1. Zr2CrIr2CuGa2 [P-4m2]: MACE-MPA-0 (machine-learned potential) elastic stiffness coefficient c$_{44}$ 10.07 GPa, ν (Hill average) 0.437, aggregate compressional wave velocity V$_P$ 4.363 km/s, polycrystalline transverse sound velocity 1.464 km/s, Θ$_D$ (elastic) 197.1 K
2. Pd3PtNi6 [Cm], Cm order with 36% unlike pairs: r²SCAN crystal density 11.41 g/cc, ⟨d$_{NN}$⟩ 2.497 Å, a-axis lattice constant 15.34 Å, lattice parameter b 5.327 Å, c-axis lattice parameter 6.344 Å, cell angle beta (conventional cell) 103.5 deg
3. AlFeGa [I4mm], 8 GPa: HSE a-axis lattice constant 2.960 Å, c-axis lattice parameter 8.167 Å, crystal density 7.081 g/cc, ⟨d$_{NN}$⟩ 2.442 Å, shortest Ga–X distance (X in the first shell) 2.467 Å, longest Ga–neighbour distance in the first coordination sphere 2.960 Å
4. Sr3Cu2Zn2As4 [P-3m1], +1.2% biaxial strain in the (0001) plane: r²SCAN atomic volume 23 A^3/atom
5. ordered inverse spinel O$_4$TiZn$_2$: r²SCAN a-axis lattice constant 6.011 Å, c-axis lattice parameter 8.396 Å, crystal density 5.312 g/cc, ⟨d$_{NN}$⟩ 1.958 Å [lab value: a = 6.007, c = 8.415 Å (powder XRD); O4TiZn2 (spinel, Fd-3m): density 5.12 g/cm³]
6. rock-salt CdO, under biaxial strain of +1% in the (110) plane: r2SCAN-L atomic volume 13 A^3/atom [lab value: unstrained CdO (Fm-3m): volume 12.94 Å³/atom (diffraction)]
7. CoCu5Ni2 [I4/mmm]: SevenNet-l3i5 (machine-learned potential) lowest q = 0 optical phonon frequency ν$_{opt}$ (minus sign if imaginary) 125.2 cm-1
8. CErGaRu$_2$ [Cmcm]: r²SCAN (remark: doubtful: it includes the strain energy of another functional's geometry) E$_{form}$ -0.6 eV atom⁻¹
9. Zr3Sc3Rh4In6 [Amm2], at 8 GPa: WC electronic DOS in a window of about ±0.4 eV centered on the Fermi energy 0.572 states/eV per atom
10. Ge$_2$Pt$_2$Y [P4/nmm], 9 GPa: r2SCAN-L electronic DOS in a window of about ±0.2 eV centered on the Fermi energy 0.473 states/eV per atom
11. Al$_6$LaNi$_3$Pt [Amm2], fixed LaNi$_3$PtGa$_6$ cell: GGA-PBEsol calculated electronic band gap 0.0 eV
12. V5Mn4Cu [P4/mmm], at 9 GPa: GGA-PBEsol electronic DOS in a window of about ±0.2 eV centered on the Fermi energy 0.552 states/eV per atom